First-principles data

Calculations on hexagonal ZrS2 in P63mc, No. 186 ((0001) in-plane biaxial strain of -1.5%) with BEEF-vdW (remark: without LO-TO splitting) yield a highest Γ-point phonon frequency of 347 cm^-1. Experimentally, unstrained ZrS2 (P-3m1) has a highest zone-centre phonon of 335 cm⁻¹ (Raman at room temperature).

With DFT-r2SCAN, we obtain for NaBiF4 in I41/amd (remark: without LO-TO splitting) a highest Γ-point phonon frequency of 440 cm^-1.

With DFT-PBEsol, we obtain for Co3PtN in Pm-3m (-1% biaxial strain in the (001) plane) (remark: without LO-TO splitting) a highest Γ-point phonon frequency of 611 cm^-1.

Calculations on Ni7Ag in Fm-3m (on the lattice of Pd7Ag) with DFT-HSE06 (remark: without LO-TO splitting) yield a highest Γ-point phonon frequency of 169 cm^-1.

Calculations on rock-salt InP in Fm-3m (-0.5% biaxial strain in the (110) plane) with DFT-HSE06 (remark: without LO-TO splitting) yield a highest Γ-point phonon frequency of 165 cm^-1. Experimentally, InP (F-43m) has a highest zone-centre phonon of 304 cm⁻¹ (at room temperature, by Raman scattering, on a single crystal).

With DFT-r2SCAN, we obtain for ScInAl2N4 in P-4m2 (remark: without LO-TO splitting) a highest Γ-point phonon frequency of 757 cm^-1.

With rev-vdW-DF2, we obtain for orthorhombic La3BiAs2 in Immm, No. 71 (remark: without LO-TO splitting) a highest Γ-point phonon frequency of 159 cm^-1.

With PET-OMat-S (machine-learned potential), we obtain for rhombohedral Ti3S in R-3c, No. 167 (remark: without LO-TO splitting) a highest Γ-point phonon frequency of 480 cm^-1.